Computed values

mBJ predicts that wolframite-type TaScO$_4$ (at 5 GPa) has a theoretical direct gap E$_g$,dir of 5.223 eV.
HSEsol predicts that AlBiO$_3$ (R$\bar{3}$c) (at 2.5 GPa) has a theoretical direct gap E$_g$,dir of 3.630 eV.
HSE06@PBE predicts that BiInS$_2$ (P3m1) (at 1.5 GPa) has a theoretical direct gap E$_g$,dir of 1.883 eV.
PBEsol0 predicts that beta-Y2Si2O7 (C2/m) (+2.25% shear strain between [010] and [100]) has a theoretical direct gap E$_g$,dir of 7.140 eV.
HSE06 predicts that CdZnSeTe (P3m1) (+0.5% biaxial strain in the (0001) plane) has a theoretical direct gap E$_g$,dir of 0.487 eV.
PBEsol gives Zr$_3$PbBa$_2$O$_9$ (P4/mmm) (at 5 GPa) a theoretical direct gap E$_g$,dir of 3.483 eV.
GW (G₀W₀@PBE) predicts that Zn$_2$CdSe$_3$ (P3m1) has a theoretical direct gap E$_g$,dir of 1.668 eV.
HSE06@PBE predicts that MgCaNCl (I$\bar{4}$m2) has a theoretical direct gap E$_g$,dir of 2.588 eV.
Measurements on RbCl (Fm-3m) find a band gap of 8.5 eV. HSE06 gives rock-salt RbCl (Fm-3m) a theoretical direct gap E$_g$,dir of 6.179 eV.
HSE06@PBE predicts that In2GaAlO6 (P-6m2) has a theoretical direct gap E$_g$,dir of 3.456 eV.
SCAN predicts that marcasite FeTe$_2$ (Pnnm) has a theoretical direct gap E$_g$,dir of 0.725 eV.
PBEsol predicts that cubic PbTiO3 (Pm-3m) (at 7.5 GPa) has a theoretical direct gap E$_g$,dir of 1.547 eV.
PBEsol predicts that Mg$_2$CaSb$_2$ (P$\bar{3}$m1) (+2.4% biaxial strain parallel to (10$\bar{1}$0), zero out-of-plane strain) has a theoretical direct gap E$_g$,dir of 1.391 eV.
HSE06@PBE gives SnGeSiN4 (Pm) (-1.2% biaxial strain in the (100) plane) a theoretical direct gap E$_g$,dir of 3.076 eV.
Experimentally, In3PAs2 (alloy, F-43m) has a band gap of 0.7 eV (0 K, transmission edge and photoluminescence). HSEsol gives In$_3$PAs$_2$ (P3m1) a theoretical direct gap E$_g$,dir of 0.501 eV.
r2SCAN gives ordered LaGa$_{0.5}$In$_{0.5}$O$_3$ (R$\bar{3}$) a theoretical direct gap E$_g$,dir of 4.080 eV.
HSE06@PBE gives a 2D sheet of ordered HfTe$_{0.5}$Se$_{0.5}$S (biaxial strain ε$_∥$ = +1.5%) a theoretical direct gap E$_g$,dir of 1.711 eV.
GW (G₀W₀@PBE) gives ordered Sc$_{0.25}$Ga$_{0.5}$Al$_{0.25}$N (P3m1) (at 16 GPa) a theoretical direct gap E$_g$,dir of 4.043 eV.
r²SCANh gives ordered Ge$_{0.5}$Si$_{0.5}$O$_2$ (Cmmm) (constrained to the TiSiO$_4$ lattice) a theoretical direct gap E$_g$,dir of 3.836 eV.
PBE predicts that ordered Hf$_{0.5}$Ti$_{0.5}$O$_2$ (Cmmm) has a theoretical direct gap E$_g$,dir of 2.156 eV.
PBEsol predicts that AlGa$_2$As$_2$Sb (Imm2) (+2.25% axial strain in the [100] direction) has a theoretical direct gap E$_g$,dir of 0.323 eV.
PBE+D3(BJ) gives MoSTe (R3m) (biaxially strained by -3% in the (0001) plane) a theoretical direct gap E$_g$,dir of 1.028 eV.
PBE predicts that ordered Ba$_{0.5}$Ca$_{0.5}$ZrO$_3$ (P4/mmm) has a theoretical direct gap E$_g$,dir of 3.302 eV.
Measurements on MgZnO2 (alloy, P63mc) find a band gap of 4.5 eV (film). HSE06@PBE gives MgZnO2 (P3m1) (-0.8% uniaxial strain along [0001]) a theoretical direct gap E$_g$,dir of 3.483 eV.
HSE06 predicts that ordered TlAlS$_{0.5}$Se$_{1.5}$ (P3m1) has a theoretical direct gap E$_g$,dir of 1.425 eV.
HSE06@PBE predicts that ordered Sn$_{0.25}$Ge$_{0.75}$Se (Pm) (-2% axial strain in the [100] direction) has a theoretical direct gap E$_g$,dir of 1.265 eV.
GW (G₀W₀@PBE) predicts that ScGaO3 (R3c) (-3% uniaxial strain along [0001]) has a theoretical direct gap E$_g$,dir of 5.661 eV.
LDA predicts that AgAsNF (R3m) (on the lattice of NaAsNF) has a theoretical direct gap E$_g$,dir of 1.311 eV.
LDA gives a 2D sheet of ordered W$_{0.5}$Mo$_{0.5}$Se$_2$ a theoretical direct gap E$_g$,dir of 1.547 eV.
HSEsol gives SbAsNb2O8 (P1) a theoretical direct gap E$_g$,dir of 3.024 eV.
Experimentally, PbFCl (P4/nmm) has an optical gap of 4.59 eV (single crystal, transmission edge). PBE predicts that PbFCl (F$\bar{4}$3m) has a theoretical direct gap E$_g$,dir of 4.162 eV.
HSE06@PBE predicts that HfSnO4 (R-3m) (at 20 GPa) has a theoretical direct gap E$_g$,dir of 4.818 eV.